Calculated properties

formula  symmetry  case  observed  method  volume per atom [Å^3/atom]
GeIr2O7  P21/c  -  -  r2SCAN+rVV10  10.6
triclinic VPd2LaO6  P-1  -  -  r2SCAN meta-GGA  14.3
Lu2VMnC3  Cm  -  -  r2SCAN meta-GGA  13.1
Sc2HfS5  C2/m  -  -  r2SCAN+rVV10  22.0
orthorhombic B2SO6  Ibam  -  -  HSE06 hybrid DFT  9.7
monoclinic La2Sr3Sb4  P21/c  -  -  r2SCAN meta-GGA  35.2
orthorhombic RuNb2MgSe6  Pmn21  -  -  r2SCAN+rVV10  19.8
orthorhombic V2BaSb2  Pmm2  -  -  r2SCAN meta-GGA  27.2
Cr2MnAs2  Imm2  -  -  r2SCAN+rVV10  16.9
orthorhombic TiYLaO5  Pnma  -  -  r2SCAN+rVV10  14.3
YMnO3  P63cm  -  volume = 12.41 Å³/atom (293 K, diffraction)  r2SCAN meta-GGA  12.3
triclinic ZnGeC  P-1  -  -  r2SCAN meta-GGA  16.5
Ca2Cu5N3  Amm2  -  -  r2SCAN meta-GGA  15.3
cubic FeBiBa2O6  Fm-3m  -  -  r2SCAN+U  14.1
trigonal Bi3Ag3NiSc  P3m1  spin polarization neglected  -  r2SCAN+rVV10  22.6
hexagonal AlInS3  P61  -  -  r2SCAN meta-GGA  23.8